First-principles data

| compound | symmetry | system | theory | remark | result | measured |
|---|---|---|---|---|---|---|
| KYS₂ | #166 | (10-17) surface | r2SCAN+rVV10 | - | E_surf 0.62 J m-2 | - |
| BiMgSbO₆ | #113 | - | r2SCAN+rVV10 | - | D_calc 7.03 g cm⁻³; energy relative to competing phases 14 meV/atom; cohesive energy per atom 4.43 eV/atom | - |
| Ag₂CdSiS₄ | #4 | - | HSE | - | computed band gap 2.34 eV | Ag2CdSiS4 (Pmn21): band gap = 2.56 eV (powder, diffuse reflectance) |
| Na3SbO | P1 | (001) surface | r²SCAN | may be polar | E_surf 0.35 J m-2 | - |
| CsBaCa2SnSb | P4/nmm | - | r2SCAN+rVV10 | - | incompressibility 24 GPa | - |
| V3S4 | P1 | - | r²SCAN | - | computed band gap 0.00 eV | - |
| TbEr₃Br₆ | #10 | - | HSE | 4f levels left out | computed band gap 1.31 eV | - |
| ZnGe₂P₂ | #141 | - | HSE | - | computed band gap 0.20 eV | - |
| ScHf₃N | #31 | - | HSE | - | computed band gap 0.00 eV | - |
| Pt₃Ti₂Ta₂O₁₂ | #201 | - | r²SCAN | - | incompressibility 243 GPa | - |
| AgReTe4 | P21/c | - | r2SCAN+rVV10 | - | formation enthalpy -0.01 eV/atom | - |
| Cu₁₇Au₅Bi₂ | #139 | - | r²SCAN | - | incompressibility 81 GPa | - |
| NaTi2TaN4 | R3m | (0001) surface | r²SCAN | - | E_surf 1.09 J m-2 | - |
| NaBa₇Bi₃Te₃ | #146 | - | r2SCAN+rVV10 | - | incompressibility 27 GPa | - |
| La₂Bi₃Ga₃O₁₂ | #173 | - | HSE | - | cell volume per atom 16.9 Å3/atom | - |
| Rb₂MgSe₂ | #72 | - | r2SCAN+rVV10 | - | cell volume per atom 33.2 Å3/atom | - |